DFT results

## orthorhombic Na3HF2 (Immm, orthorhombic)
SevenNet-0 (machine-learned potential) results
cell volume per atom: 13 Å3/atom

## trigonal ZrW3S7Se (P3m1, trigonal)
vdW-DF3-opt1 results
cell volume per atom: 19 Å3/atom

## PN (C2/m)
SCAN+rVV10 results
cell volume per atom: 20 Å3/atom

## orthorhombic Hf2AlSi2 (Immm, orthorhombic), +0.8% biaxial strain parallel to (010)
r2SCAN+SOC results
cell volume per atom: 17 Å3/atom

## monoclinic Ca2HfZrSbP3 (Pm, monoclinic), +1% biaxial strain parallel to (001)
PET-MAD-S 1.6 (machine-learned potential) results
cell volume per atom: 23 Å3/atom

## Be2Ge2P3Bi (C2)
optB86b-vdW results
cell volume per atom: 20 Å3/atom

## cubic La6Al2O (Fm-3m, cubic), -0.75% uniaxial deformation along [110]
r2SCAN+SOC results
cell volume per atom: 29 Å3/atom

## orthorhombic CuAsSe (Pnma, orthorhombic)
PET-OMat-S (machine-learned potential) results
cell volume per atom: 22 Å3/atom
experiment: CuAsSe (Pbcn): volume 21.29 Å³/atom (diffraction)

## orthorhombic SrLuCuS3 (Cmcm, orthorhombic)
r2SCAN meta-GGA results
cell volume per atom: 21 Å3/atom
experiment: volume 21.15 Å³/atom (298 K, diffraction)

## monoclinic BeCdSn2SbAs3 (Cm, monoclinic)
r2SCAN meta-GGA results
cell volume per atom: 27 Å3/atom

## monoclinic ZrMo2O8 (C2/c, monoclinic), -2% uniaxial deformation along [100]
PET-MAD-S 1.6 (machine-learned potential) results
cell volume per atom: 13 Å3/atom
experiment: unstrained ZrMo2O8 (C2/c): volume 13.00 Å³/atom (diffraction)

## tetragonal NbMnRu2 (P4/mmm, tetragonal)
MACE-MPA-0 (machine-learned potential) results
cell volume per atom: 15 Å3/atom

## orthorhombic GaAl2N3 (C222, orthorhombic)
DFT (PBEsol) results
cell volume per atom: 11 Å3/atom

## trigonal HfTa2W3 (P-3m1, trigonal)
r2SCAN+SOC results
cell volume per atom: 17 Å3/atom

## Gd2BiO2 (I4/mmm), +2% biaxial strain in the (001) plane
HSE06 hybrid DFT results
cell volume per atom: 21 Å3/atom

## tetragonal Pd2InGaSn2 (P-4m2, tetragonal)
HSE06 hybrid DFT results
cell volume per atom: 21 Å3/atom